{"formula": "CrCoGe", "sg": "P63/mmc", "xc": "DFT-r2SCAN", "E_f [eV per atom]": -0.1}
{"formula": "SrCs4H6", "sg": "R-3c", "xc": "an estimate of Ce³⁺'s light (r²SCAN+U ΔSCF and a learned potential's force constants)", "estimated Ce³⁺ Stokes shift [eV]": 0.36, "estimated bandwidth of each component of the Ce³⁺ emission doublet at 300 K [meV]": 322}
{"formula": "ZrBaN2", "sg": "P4/nmm", "xc": "DFT (LDA)", "atomic volume [Å3/atom]": 17}
{"formula": "PbZnSb2", "sg": "I-42d", "xc": "r²SCAN+rVV10", "E_f [eV per atom]": 0.0}
{"formula": "ZnNa2O2", "sg": "P2_1/c", "xc": "DFT-r2SCAN", "E_f [eV per atom]": -1.5, "measured": "ZnNa2O2 (phase not stated): formation enthalpy = -188 kcal/mol (298 K)"}
{"formula": "tetragonal strontium nickel molybdate", "case": "(001) surface", "xc": "DFT-r2SCAN", "specific surface energy [J/m^2]": 1.2}
{"formula": "chromium oxide bromide", "sg": "Pmmn", "xc": "r²SCAN+U+rVV10", "G-modulus [GPa]": 33, "Young's modulus [GPa]": 82}
{"formula": "GaHf4C2", "sg": "Cmcm", "case": "(130) surface", "xc": "DFT-r2SCAN", "electron work function [eV]": 3.9}
{"formula": "Y6TeO12", "sg": "R-3", "xc": "r²SCAN+rVV10", "atomic volume [Å3/atom]": 13}
{"formula": "nickelous oxide", "sg": "Fm-3m", "case": "(100) surface, slab: large", "xc": "the study of adsorption in HSE06 (starting from r²SCAN's structures)", "HSE06 adsorption energy of OH [eV]": 1.94}
{"formula": "Ag4Mg4Ba3", "sg": "Immm", "case": "neutral V(Ba)", "xc": "DFT-r2SCAN", "total magnetic moment change ΔM upon vacancy formation [μ_B]": 0.00}
{"formula": "Sm4Cu5P7", "sg": "I-42m", "xc": "r²SCAN+rVV10", "remark": "4f moments left out", "net magnetic moment μ [μB/atom]": 0.0}
{"formula": "Cu3AsS4", "sg": "P-43m", "xc": "DFT-r2SCAN", "theoretical density [g/cm³]": 4.50, "ΔE vs. competing phases [meV atom⁻¹]": 37, "E_coh per atom [eV per atom]": 3.57, "DOS at EF [per eV per atom]": 0.24, "measured": "Cu3AsS4 (enargite, Pmn21): density = 4.44 g/cm³"}
{"formula": "WMo", "sg": "Fd-3m", "case": "dilute Ag solute", "xc": "DFT-r2SCAN", "enthalpy of dissolution per Ag atom [eV]": 2.33, "Ag dissolution enthalpy under solute-saturated conditions [eV]": 2.33, "Ag impurity relaxation volume Ω_rel [Å3]": 0.9}
{"formula": "Li2SiOS2", "sg": "Cmc2_1", "xc": "DFT-HSE06", "computed VBM–CBM gap [eV]": 4.8}
{"formula": "AgLa5Te4", "sg": "C2/m", "xc": "DFT-r2SCAN", "net magnetic moment μ [μB/atom]": 0.0}
{"formula": "W16ZnSr7O48", "sg": "Cm", "xc": "r²SCAN+U", "net magnetic moment μ [μB/atom]": 0.0}
{"formula": "GGG", "sg": "Ia-3d", "case": "ion: O, by: vacancy, charge: 0, directions: 3", "xc": "r²SCAN (on a learned potential's structures, which DFT didn't relax again where its forces were small, with any size correction from that potential's own relaxations)", "energy barrier for vacancy-mediated O migration in three dimensions (neutral cell) [eV]": 2.42}
{"formula": "Rh2Ba9Na3", "sg": "P-3m1", "xc": "DFT-r2SCAN", "theoretical density [g/cm³]": 3.46, "ΔE vs. competing phases [meV atom⁻¹]": -7, "E_coh per atom [eV per atom]": 2.48, "DOS at EF [per eV per atom]": 0.64}
{"formula": "OsRuHf2", "sg": "Fm-3m", "xc": "DFT-r2SCAN", "B0 [GPa]": 221}
{"formula": "MgAl2SiN4", "sg": "I-42m", "case": "(102) surface", "xc": "DFT-r2SCAN", "specific surface energy [J/m^2]": 2.4}
{"formula": "6H-perovskite Ir2Ba3LiO9", "xc": "DFT-PBEsol", "net magnetic moment μ [μB/atom]": 0.0}
{"formula": "Cu2SiTe3", "sg": "Cc", "case": "neutral V(Cu), Cu-rich", "xc": "r²SCAN+rVV10", "formation energy E_f [eV]": -0.1}
{"formula": "Ti5Si3C", "sg": "P6_3/mcm", "case": "(10-10) surface", "xc": "DFT-r2SCAN", "specific surface energy [J/m^2]": 2.1}
{"formula": "InCo2Tb2", "sg": "Cmmm", "xc": "DFT-r2SCAN", "G-modulus [GPa]": 39, "Young's modulus [GPa]": 100}
{"formula": "Mn2ErGe2", "sg": "I4/mmm", "case": "(001) surface", "xc": "r²SCAN+rVV10", "electron work function [eV]": 3.4}
{"formula": "AlTm2Si2", "sg": "Immm", "case": "(011) surface", "xc": "DFT-r2SCAN", "specific surface energy [J/m^2]": 1.4}
{"formula": "Al4MnHgSe8", "sg": "P-4", "xc": "DFT-r2SCAN", "maximum on-site magnetic moment [μ_B]": 4.34, "saturation magnetisation μ_0M_s [T]": 0.00, "energy of the lowest non-ferromagnetic order relative to the ferromagnetic state [meV per magnetic atom]": -3}
{"formula": "Tb2Ti2O5S2", "sg": "I4/mmm", "xc": "DFT-HSE06", "remark": "4f levels left out", "computed VBM–CBM gap [eV]": 1.9}
{"formula": "BiKO2", "sg": "C2/c", "xc": "an optimally tuned hybrid with spin-orbit coupling", "computed VBM–CBM gap [eV]": 3.5}
{"formula": "CdAg2GeSe4", "sg": "I-4", "xc": "DFT-HSE06", "net magnetic moment μ [μB/atom]": 0.0}
{"formula": "Ga2InN3", "sg": "Cmc2_1", "xc": "evGW0 from r²SCAN", "evGW0 direct band gap [eV]": 2.39}